Measurements on WSe2 (P63/mmc) find a formation enthalpy of -0.64 eV per atom (at 298 K). r²SCAN+rVV10 gives 3R-tungsten(IV) selenide a ΔEf of -0.61 eV/atom. DFT-PBE gives Na3ScBr6 (space group P2_1/c) a ΔEf of -1.63 eV/atom. r²SCAN+U gives Pb6Fe2O9 (space group I4/mmm) a ΔEf of -1.38 eV/atom. hybrid DFT (HSE06) predicts that LaCuOSe (space group P4/nmm) has a ΔEf of -2.20 eV/atom. DFT (r2SCAN) predicts that Ta3Co2SiC (space group Fd-3m) has a ΔEf of -0.57 eV/atom. DFT-PBE predicts that LiLaEuTe3 (space group Cmcm) has a ΔEf of -1.46 eV/atom. DFT (r2SCAN) gives YMoB4 (space group Cmmm) a ΔEf of -0.67 eV/atom. In the lab, NaBF4 (Cmcm) shows a formation enthalpy of -3.064 eV/atom (single crystal, 298 K). r²SCAN0 predicts that sodium borofluoride (space group I4_1/a) has a ΔEf of -3.26 eV/atom. r²SCAN+rVV10 gives Si6C8N3F15 (space group P3) a ΔEf of -2.17 eV/atom. DFT (r2SCAN) gives VW2CrB6 (space group Amm2) a ΔEf of -0.47 eV/atom. r²SCAN+rVV10 predicts that RbAgCuF5 (space group C2/c) has a ΔEf of -2.00 eV/atom. r²SCAN+U gives FeCrO3 (space group P2_1/c) a ΔEf of -2.03 eV/atom. r²SCAN+rVV10 gives Pb2OI2 (space group Ibam) a ΔEf of -0.96 eV/atom. DFT (r2SCAN) gives TaMnSb (space group F-43m) a ΔEf of -0.04 eV/atom. DFT (r2SCAN) gives Cu2ZnGeSe4 (space group Pmn21) a ΔEf of -0.43 eV/atom. DFT (r2SCAN) predicts that NpCo2 (space group R3m) has a ΔEf of -0.05 eV/atom.